Simulation summary

At the PET-OMat-S (machine-learned potential) level, Mo2PtAg [Pmm2, #25] (remark: without LO-TO splitting) shows a maximum zone-center phonon frequency (no LO-TO splitting) of 222 cm⁻¹. At the GGA-PBE level, platinum (Pt) [Fm-3m, #225] shows an incompressibility of 258 GPa. Measurements on it find a bulk modulus of 276.4 GPa (300 K). At the GGA-PBEsol level, a sheet of SnPtSe4 shows a calculated band gap of 0.80 eV. At the rev-vdW-DF2 level, CdCl2 [R-3m] (on the lattice of CdBr2) shows a Hill shear modulus of 4.27 GPa, a Young's modulus E in the Hill approximation of 10.19 GPa, an elastic stiffness constant C11 of 35.48 GPa, an elastic stiffness constant C12 of 12.73 GPa and an elastic stiffness constant C13 of -0.77 GPa. At the r²SCAN level, Na3As-type sodium antimonide ((0001)-plane biaxial strain: +1.5%, cell clamped out of plane) shows an electron effective mass m* of 0.11 m_0. At the r²SCAN level, MnIr2Au [Pmm2, #25] (using the MnCo2Au cell parameters) shows a calculated band gap of 0.00 eV. According to MACE-MPA-0 (machine-learned potential), Li2CdSnSi2 [R3m] (remark: without LO-TO splitting) has a maximum zone-center phonon frequency (no LO-TO splitting) of 337 cm⁻¹. At the LDA level, MgCdZn2O4 [P3m1] shows a volume of 12.2 Å³/atom. According to PBE+D3(BJ), ZrPtS4 [P2/c, #13] has a Hill shear modulus of 19.07 GPa, a Young's modulus E in the Hill approximation of 49.02 GPa and a ν_VRH of 0.285. According to LDA, hafnium ditelluride (HfTe2) [Fd-3m, #227] has a calculated density of 8.381 g/cm^3, a mean NN distance of 2.842 angstrom, a unit cell dimension a of 11.12 angstrom and an avg. NN distance at the Hf site (6 neighbors) of 2.842 angstrom. According to GGA-PBEsol, CsAuTe [Pmma, #51] has a lowest Γ-point phonon frequency excluding acoustic modes (imaginary reported as negative) of 36.50 cm⁻¹. According to GGA-PBE, a sheet of NbSe2 has a density of states N(E) averaged over approximately EF ± 0.2 eV of 0.909 states/eV per atom and an average in-plane Young's modulus Y2D of 77.69 N/m. At the GGA-PBE level, SrCaRu2O6 [I-42m, #121] (+0.5% (001) biaxial strain) shows a volume of 12.1 Å³/atom. At the PET-OMat-S (machine-learned potential) level, Ti2SiV [P4/mmm] shows a Hill shear modulus of 40.61 GPa, a Young's modulus E in the Hill approximation of 111.1 GPa, a ν_VRH of 0.368, a polycrystalline longitudinal sound velocity of 6.286 km/s, a polycrystalline transverse sound velocity of 2.871 km/s and a ΘD (elastic) of 393.0 K. At the revPBE level, Cr2VWMn4 [R-3m, #166] (+0.75% (0001) biaxial strain) shows a density of states N(E) averaged over approximately EF ± 0.2 eV of 1.315 states/eV per atom. At the PET-OMat-S (machine-learned potential) level, iron monoboride (FeB) [Pnma, #62] shows a volume of 8.0 Å³/atom. Experiment gives FeB (Pnma) a volume of 8.23 Å³/atom (300 K, diffraction).